Sc3AgN (space group Pm-3m); DFT (LDA); heat of formation -1.09 eV atom⁻¹
CaMg2P2 (space group P-3m1); PET-OMat-S (machine-learned potential); heat of formation -0.97 eV atom⁻¹
ordered Hf0.5Zr0.5N (space group P4/mmm); DFT-PBEsol; heat of formation -1.90 eV atom⁻¹
TiAg (space group P4/nmm); BLYP+SOC (remark: doubtful: it includes the strain energy of another functional's geometry); heat of formation 0.03 eV atom⁻¹ [observed: formation enthalpy = -3.199 kJ/mol (powder, direct synthesis calorimetry)]
TaRuAl2 (space group I-4m2); DFT-r2SCAN; heat of formation -0.38 eV atom⁻¹
In2NP (space group R3m); DFT-r2SCAN (remark: doubtful: it includes the strain energy of another functional's geometry); heat of formation -0.05 eV atom⁻¹
Sr2PdO3 (space group Immm); MACE-MPA-0 (machine-learned potential); heat of formation -2.18 eV atom⁻¹
HfRh3 (space group Pm-3m); PET-OMAD-S (machine-learned potential); heat of formation -0.75 eV atom⁻¹
ordered CsI0.25Br0.75 (space group Im-3m); DFT-PBEsol; heat of formation -1.84 eV atom⁻¹
WN (space group P63/mmc); DFT-PBE; heat of formation 0.17 eV atom⁻¹ [observed: WN (phase not stated): formation enthalpy = -24 kJ/mol]
GaAl2P2As (space group P3m1); PET-MAD-S 1.6 (machine-learned potential); heat of formation -0.63 eV atom⁻¹
NaSnP (space group P6_3mc); DFT-PBEsol; heat of formation -0.31 eV atom⁻¹
CdSe (space group P63/mmc); PBE+D3; heat of formation -0.49 eV atom⁻¹ [observed: CdSe (hexagonal, P63mc): formation enthalpy = -144.8 kJ/mol (298 K)]
HfZrCSi (space group P4/mmm); DFT-r2SCAN; heat of formation -0.50 eV atom⁻¹
ZrVC2 (space group R3m); DFT-PBEsol; heat of formation 0.03 eV atom⁻¹
NiAs-type SnCu; DFT (LDA) (remark: doubtful: it includes the strain energy of another functional's geometry); heat of formation -0.05 eV atom⁻¹
HfTaCN (space group P3m1); DFT-r2SCAN; heat of formation -1.21 eV atom⁻¹
ZrTaCu2 (space group P-6m2); DFT-r2SCAN; heat of formation 0.28 eV atom⁻¹
CaIrSi3 (space group I4mm); AM05; heat of formation -0.68 eV atom⁻¹
TiTaW2 (space group P4/mmm); DFT-r2SCAN; heat of formation 0.01 eV atom⁻¹
K2CuBr4 (space group P4/mmm); DFT-PBEsol; heat of formation -1.24 eV atom⁻¹
rock-salt MgS (space group Fm-3m); PET-OMat-S (machine-learned potential); heat of formation -1.43 eV atom⁻¹ [observed: formation enthalpy = -348 kJ/mol (niningerite, 298.15 K)]
ordered NaI0.75Cl0.25 (space group Pm-3m); DFT-PBE; heat of formation -1.45 eV atom⁻¹
ordered Li2Se0.5S0.5 (space group R-3m), 1/1 SL; PET-OMat-S (machine-learned potential); heat of formation -1.31 eV atom⁻¹